DFT results

- Cd4S3Se [Pmn2_1], lead replacing cadmium (site 1 of 3), 1 in 16: r2SCAN meta-GGA unit cell dimension a 8.484 Å, b 7.383 Å, c-axis length 6.833 Å, mean dopant-site bond length (CN = 4) 2.846 Å, ΔV_atom/V_atom 2.036 %
- Ge4Si3 [Cm], indium replacing germanium (site 6 of 8), 1 in 24: r²SCAN+rVV10 (remark: doubtful) substitutional energy 0.82 eV
- RbHS [R3m], neutral native rubidium interstitial, 36-atom cell: RS-DDH (remark: doubtful) net μ_spin per cell 1 μ_B
- Cd4ZnS4Se [Cm], neutral selenium antisite on the cadmium site (site 3 of 4), 30-atom cell, from the pure elements: HSE06 hybrid DFT (remark: doubtful: it includes the strain energy of another functional's geometry) formation energy E_f 3.42 eV
- Pd2AuSn4 [R-3m], (10-11) surface, 7.5 Å film: optB88-vdW electron work function 4.38 eV
- La4Br5Cl [C2/m]: r2SCAN meta-GGA average DOS within approximately ±0.4 eV of the Fermi level 0.504 states/eV per atom
- Na2TlPO4 [I-42m], (100) surface, 5.6 Å film: r2SCAN meta-GGA surface energy γ 0.42 J m⁻²
- Cd6ZnS2Se5 [R3m], neutral missing cadmium atom (site 5 of 6), 42-atom cell, from the pure elements: SevenNet-0 (machine-learned potential) formation energy E_f 3.22 eV
- ramsdellite TiO2 [Pnma], Zn substituting for Ti, 1 in 8: DD-RSH-CAM calculated max. energy gap near E_F 3.165 eV, calculated occupied-unoccupied gap 3.165 eV, net μ_spin per cell 2 μ_B, largest local spin magnetic moment μ_spin 0.753 μ_B; vs expt.: undoped TiO2 (anatase, I41/amd): band gap = 3.2 eV
- BiTaO4 [P-1]: DFT-LDA calculated max. energy gap near E_F 2.856 eV, calculated occupied-unoccupied gap 2.856 eV; vs expt.: band gap = 3.06 eV (powder, UV-vis diffuse reflectance)
- MoPt2Ag [P4/mmm], neutral Pt-on-Mo antisite, 32-atom cell, from the pure elements: r2SCAN meta-GGA formation energy E_f 0.56 eV
- HfZr2S2Te4 [Cm]: r²SCAN+D3(BJ) average DOS within approximately ±0.4 eV of the Fermi level 0.216 states/eV per atom
- AgCu2BiF8 [I-4], neutral missing copper atom (site 1 of 2), 24-atom cell: GGA-PBEsol (remark: doubtful: the cell isn't fully relaxed) net μ_spin per cell 1 μ_B, largest local spin magnetic moment μ_spin 0.658 μ_B
- ScZnIn2, (001)-oriented slab, about 7 Å thick ({0001} on the underlying hexagonal axes), with Mg for the outermost In: HSE06 hybrid DFT calculated band gap 0.00 eV
- LaTiP2O8 [C2], Cl substituting for O (site 4 of 4), 1 in 32: HISS (remark: doubtful) calculated max. energy gap near E_F 2.701 eV
- Sc2AsSe [R-3m], (11-20)-oriented surface, 5.7 Å film: GGA-PBEsol surface energy γ 1.30 J m⁻²
- Hf2RuRh [Fm-3m], silver replacing rhodium, 1 in 8: GGA-PBEsol substitutional energy 1.90 eV
- Cs2Ti2Te3Se [P1]: GGA-PBEsol total magnetic moment per atom 0.25 μ_B/atom
- BaLaNO [R3m]: HISS calculated direct band gap 2.300 eV
- Rb2NiSb2, (100)-oriented slab, about 7 Å thick (on the ordered crystal's own axes), with As for the outermost Sb: HSE06 hybrid DFT calculated direct band gap 1.783 eV
- Ta2PdSe6 [C2/m]: r²SCAN+D3(BJ)-ATM average DOS within approximately ±0.4 eV of the Fermi level 0.150 states/eV per atom
- CsRbSb2S4 [C2]: vdW-DF-C09 electron effective mass m* 0.65 m_0
- Fe4Ir2GaGe [P-4m2], tin replacing gallium, 1 in 4: r2SCAN meta-GGA average DOS within approximately ±0.4 eV of the Fermi level 0.534 states/eV per atom, spin polarization around the Fermi energy -27.01 %, net μ_spin per cell 44.76 μ_B, largest local spin magnetic moment μ_spin 3.029 μ_B
- Ni6AuZn5 [P2/m]: vdW-DF-cx (remark: doubtful: it includes the strain energy of another functional's geometry) enthalpy of formation -0.22 eV/atom
- GaAlPSb [P2/m]: PET-OMat-S+D3(BJ) (machine-learned potential) lowest optical phonon frequency at Γ (imaginary shown as negative) 13.13 cm-1
- TaAu5 [P4/mmm], (110)-oriented surface, 4.1 Å film: DFT-LDA (remark: doubtful: it includes the strain energy of another functional's geometry) surface energy γ 2.05 J m⁻²
- Pt2Ni3Si2 [C2/m]: PBEsol+DMFT largest persistent d-electron local moment in the paramagnet 0.068 μ_B, largest instantaneous d-shell moment m_inst 0.980 μ_B, quasiparticle mass renormalization 1.251
- WCrMn4 [F-43m], nickel replacing chromium, 1 in 4: GGA-PBEsol unit cell dimension a 6.499 Å, mean dopant-site bond length (CN = 16) 2.712 Å, ΔV_atom/V_atom -0.269 %
- UV2O6 [P-31m], neutral hydrogen in an interstitial position, 27-atom cell, from the pure elements: r2SCAN meta-GGA (remark: doubtful: it includes the strain energy of another functional's geometry) formation energy E_f -1.14 eV
- Hf4Mo3 [C2/m]: HISS calculated band gap 0.00 eV
- SnGe5Se3Te3 [Cm]: r2SCAN meta-GGA calculated max. energy gap near E_F 0.469 eV, calculated occupied-unoccupied gap 0.469 eV
- NbRh3In2 [P4/mmm]: HSE12s calculated band gap 0.00 eV